h-BN, ε_biax = +2.4% in the (0001) plane, all other strains zero by GW (G0W0@PBEsol) => calculated minimum direct band gap 4.838 eV; vs expt.: BN (hexagonal (h-BN), P63/mmc): smallest direct gap = 6.45 eV (film, doped, 300 K, photocurrent excitation spectroscopy)
Hg2Ta2O7 pyrochlore by HSEsol => calculated minimum direct band gap 2.600 eV
orthorhombic LaScO3 [Pnma], -1% biaxial strain in the (001) plane by HSEsol => calculated minimum direct band gap 5.795 eV; vs expt.: unstrained LaScO3 (Pnma): band gap = 6.0 eV (onset of optical conductivity)
wurtzite GaP by HSE06@PBE => calculated minimum direct band gap 2.034 eV; vs expt.: GaP (P63mc): band gap = 2.19 eV (nanostructure, film, 10 K, photoluminescence excitation)
pyrite-type SnO2 [Pa-3], +2% isotropic strain within the (111) plane by PBEsol => calculated minimum direct band gap 0.270 eV; vs expt.: SnO2 (P42/mnm): band gap = 3.5 eV (n-type electrode)
Hf2N2O [Cc] by HSE06 => calculated minimum direct band gap 3.556 eV
Ga2PAs [P-4m2], constrained to the Al2PAs lattice by revTPSS => calculated minimum direct band gap 1.179 eV; vs expt.: GaP0.5As0.5 (alloy, F-43m): smallest direct gap = 2.04 eV (polycrystal, 1e+17 carriers per cm³, 300 K, electroreflectance)
MgHgF4 [Cmmm] by HSE06@PBE => calculated minimum direct band gap 4.384 eV
GaAl2As3 [I-4m2], +2% biaxial strain in the (001) plane by LDA (VWN) => calculated minimum direct band gap 0.627 eV
ZrMo2O8, atomically thin sheet, in-plane εxx = εyy = +2% by HSE06@PBE => calculated minimum direct band gap 5.120 eV
WMoS2Se2 [P3m1], +0.5% isotropic strain within the (0001) plane by GFN1-xTB (tight binding) => calculated minimum direct band gap 1.222 eV; vs expt.: WMoS2Se2 (alloy, P63/mmc): optical gap = 1.74 eV (nanostructure, UV-Vis absorbance)
GeSi2N4 [P2_1/m] by HSE06@PBE => calculated minimum direct band gap 5.383 eV
cubic PbTiO3, starting from the Pm-3m structure by optB88-vdW+U => calculated minimum direct band gap 2.257 eV
GaAl3O6 [R-3], -1% isotropic strain within the (0001) plane by HSE06@PBE => calculated minimum direct band gap 6.718 eV; vs expt.: GaAl3O6 (alloy, R-3c): band gap = 7.88 eV (film, XPS energy-loss onset)
Mg3S2Se [I-4m2] by PBE => calculated minimum direct band gap 2.634 eV
BaPbHfZrO6 [Pmmm] by PBE => calculated minimum direct band gap 3.660 eV
hexagonal WO3 [P6/mmm], uniaxial strain ∥ [11-20]: -0.5% by HSE06@PBE => calculated minimum direct band gap 2.913 eV; vs expt.: unstrained WO3 (P21/c): smallest direct gap = 3.5 eV (direct optical gap, photoelectrochemical)
wurtzite BeTe [P63mc], -1.5% biaxial strain in the (0001) plane by GW (G0W0@PBEsol) => calculated minimum direct band gap 3.878 eV; vs expt.: unstrained BeTe (zinc blende, F-43m): smallest direct gap = 4.1 eV (300 K, optical reflection)
CdPb3O4 [P4mm] by HSE06@PBE => calculated minimum direct band gap 2.563 eV
ZnSiO3 [Ibam], uniaxial strain ∥ [001]: +2.4% by HSE06@PBE => calculated minimum direct band gap 5.369 eV
PbSrHf2O6 [Pmm2], +2.25% shear strain between [010] and [100] by PBE => calculated minimum direct band gap 3.340 eV
cubic perovskite CaTiO3 by GW (G0W0@PBE) => calculated minimum direct band gap 3.789 eV; vs expt.: CaTiO3 (orthorhombic perovskite, Pnma): smallest direct gap = 3.5 eV (Gamma-Gamma, approximate)
CdHg3S2Se2 [P3m1] by HSE06 => calculated minimum direct band gap 0.237 eV
Nb2O5 [Pmmn] by HSE06@PBE => calculated minimum direct band gap 4.830 eV; vs expt.: Nb2O5 (orthorhombic T-phase, Pbam): band gap = 3.42 eV (powder, UV-vis spectroscopy)